formula	symmetry	system	theory	calculated energy band gap [eV]	expt.
IrCuGa6	P-6m2	at 4 GPa	vdW-DF	0.00	-
Hf2SSe3	P3m1	-	rev-vdW-DF2	0.41	Hf2SSe3 (alloy, P-3m1): band gap = 1.35 eV (300 K, optical absorption edge)